| Crystal | Space group | Case | Theory | Remark | Vacuum work function [eV] | expt. |
|---|---|---|---|---|---|---|
| AlB2-type TaB2 | P6/mmm | (11-20) surface, 9.3 Å film | rSCAN | - | 4.8 | TaB2 (P6/mmm): work function 4.09 eV (298 K) |
| HfZrSe2Te2 | P2/m | sheet, 1-layer-thick film | PBE+D3(BJ) | - | 4.9 | - |
| (111)-oriented fcc elemental ruthenium surface | - | film 8.7 angstroms in thickness | GGA-PBE | - | 5.0 | Ru (hexagonal close packed, P63/mmc): work function 4.71 eV |
| MoSTe | R3m | sheet, 2 layers | r2SCAN+D3(BJ) | doubtful | 6.0 | - |
| (010)-oriented Mg2HgZnO4 surface | Amm2 | film 8.0 angstroms in thickness | GGA-PBE | doubtful: the cells may differ in a second way, such as a distortion that only some of them made, so their differences needn't come from the stated change | 5.4 | - |
| (001)-oriented FeB-type manganese monoboride surface | - | film 8.1 angstroms in thickness | vdW-DF-C09 | - | 4.8 | - |
| (100)-oriented CaPd2Ge2 surface | I4/mmm | film 4.4 angstroms in thickness | GGA-PBE | - | 4.0 | - |
| (001)-oriented CoNiSi2 surface | P21 | film 13.3 angstroms in thickness | LDA | - | 5.0 | - |
| Hf4TiC5 | C2/m | (100) surface, 18.6 Å film | GGA-PBE | - | 3.7 | - |
| (010)-oriented W3GeSi5 surface | Fmm2 | film 6.8 angstroms in thickness | GGA-PBEsol | - | 4.4 | - |
| (110)-oriented LiZn surface | Pm-3m | film 4.3 angstroms in thickness | GGA-PBEsol | - | 3.0 | - |
| (110)-oriented ScPdZnAl surface | F-43m | film 9.0 angstroms in thickness | LDA | - | 3.9 | - |
| Pd2AuSn2 | P3m1 | (11-20) surface, 6.7 Å film | WC | - | 4.4 | - |
| (100)-oriented HfZrCN surface | Pmn21 | film 6.4 angstroms in thickness | GGA-PBE | - | 3.6 | - |
| (11-20)-oriented hcp copper surface | P63/mmc | film 7.7 angstroms in thickness | GGA-PBE | - | 4.4 | Cu (Fm-3m): work function 4.5 eV (photoelectric) |
| Hf3ZrS2Se4Te2 | - | sheet | GGA-PBEsol | doubtful | 5.0 | - |
| CaAg | - | (001) film, ≈14 Å thick, Ag → Au substitution at the outermost Ag sites | PBEsol+D3(BJ) | - | 3.1 | - |
| 3R-tantalum disulphide | R3m | sheet, 1-layer-thick film | revPBE | - | 5.8 | TaS2 (P63/mmc): work function 5.6 eV |
| CaCO | - | (100) film, about 9 Å thick, with Ge for the outermost C | GGA-PBE | - | 4.0 | - |
| (001)-oriented TiRuGe surface | P4/nmm | film 18.2 angstroms in thickness | revPBE | - | 3.4 | - |
| (010)-oriented TaNbP2 surface | Imm2 | film 10.0 angstroms in thickness | GGA-PBE | - | 4.7 | - |
| (11-20)-oriented ZrTiN2 surface | R-3m | film 9.4 angstroms in thickness | optB88-vdW | - | 2.6 | - |
| (11-20)-oriented K2Ba3Sr3 surface | R3m | film 10.6 angstroms in thickness | GGA-PBE | - | 2.4 | - |
| HfNbS4 | P2/m | sheet, 2 layers thick | PBE+D3(BJ) | - | 5.4 | - |
| CoSi | - | (001) film, about 9 Å thick, with Ru for the outermost Co | GGA-PBE | - | 4.4 | - |
| (11-20)-oriented PbSiC2 surface | P63mc | film 8.5 angstroms in thickness | GGA-PBE | - | 4.7 | - |
| (010)-oriented Li2Ga surface | Cmcm | film 14.0 angstroms in thickness | GGA-PBEsol | - | 3.7 | - |
| (111)-oriented LiGa3 surface | Pm-3m | film 9.3 angstroms in thickness | GGA-PBEsol | - | 4.1 | - |
| (001)-oriented orthorhombic platinum monosilicide surface | Pnma | film 6.0 angstroms in thickness | GGA-PBEsol | - | 4.7 | PtSi (Pnma): work function 5.4 eV (300 K) |
| (010)-oriented ZrTiSi4 surface | Amm2 | film 5.4 angstroms in thickness | LDA | - | 4.3 | - |
| (11-20)-oriented AuPdSn2 surface | P-3m1 | film 4.2 angstroms in thickness | r2SCAN+SOC | - | 4.3 | - |
| (001)-oriented C54-titanium disilicide surface | - | film 8.5 angstroms in thickness | GGA-PBE | - | 3.7 | TiSi2 (Fddd): work function 4 eV (approximate mid-value of reported values) |